| crystal | space group | functional | energy of formation [eV/atom] | experimental value |
|---|---|---|---|---|
| CsTa₃O₆(SeO₃)₂ | P3̄m1 | r2SCAN meta-GGA | -2.3 | - |
| CsAgUSe3 | Cmcm | r²SCAN+rVV10 | -1.3 | - |
| Ba₄B₂ON₄ | Cmce | r2SCAN meta-GGA | -1.5 | - |
| Bi₂WO₄(TeO₃)₂ | C2/c | r²SCAN+rVV10 | -1.6 | - |
| BiMnS2Br | C2/m | r2SCAN meta-GGA | -0.8 | - |
| TlScSe₂ | R3̄m | r²SCAN+rVV10 | -1.5 | - |
| lithium aluminum hexahydride | R3̄ | r2SCAN meta-GGA | -0.3 | formation enthalpy -298.5 kJ/mol (least negative of the experimental literature values in a review) |
| LaAl4 | I4/mmm | r2SCAN meta-GGA | -0.4 | LaAl4 (phase not stated): formation enthalpy -0.366 eV/atom (298 K) |
| PdGeSe3 | C2/m | r²SCAN+rVV10 | -0.3 | - |
| Gd₂SCl₄ | C2/c | r2SCAN meta-GGA | -2.6 | - |
| Dy₂OS₂ | P2₁/c | r2SCAN meta-GGA | -3.0 | - |
| Ru(SO₄)₂ | C2/m | r²SCAN+rVV10 | -1.2 | - |